DFT results

Within r²SCAN, Ta6PtAl [Pm-3, No. 200] is found to have an incompressibility of 216 GPa.

K2CdPb [Cmcm, No. 63] was studied in optB88-vdW, where its incompressibility equals 16 GPa.

Cs2GeCl5Br [I4mm, No. 107] (-1.5% uniaxial strain along [001]) was studied in GGA-PBEsol, where its strain energy equals 0.422 meV per atom and its σ_uniaxial (tensile > 0) equals -0.176 GPa.

MgInF5 [Immm, No. 71] was studied in PET-MAD-S 1.6 (machine-learned potential), where its incompressibility equals 87 GPa.

Within GAM, Mo4IrRhCu2 [P4/mmm, No. 123] (-4.5% biaxial strain in the (001) plane, other dimensions held) is found to have a N(E) within ~0.2 eV of E_F of 1.066 states/eV per atom, a strain energy of 108.0 meV per atom and an average in-plane stress (tensile positive) of -29.26 GPa.

When C4O2S4 (P21/c) at ambient pressure is measured, the volume is 17.27 Å³/atom (293 K, diffraction). Within PET-OMat-S+D3(BJ) (machine-learned potential), C4O2S4 [P2_1/c, No. 14] (at 0.5 GPa) is found to have an atomic volume of 16.7 Å³/atom.

CsS3I [R3m, No. 160] was studied in HSE, where its calculated E_g^dir equals 2.526 eV.

SrAuBi [R3m, No. 160] was studied in PET-MAD-S 1.6 (machine-learned potential), where its formation energy per atom equals -0.81 eV per atom.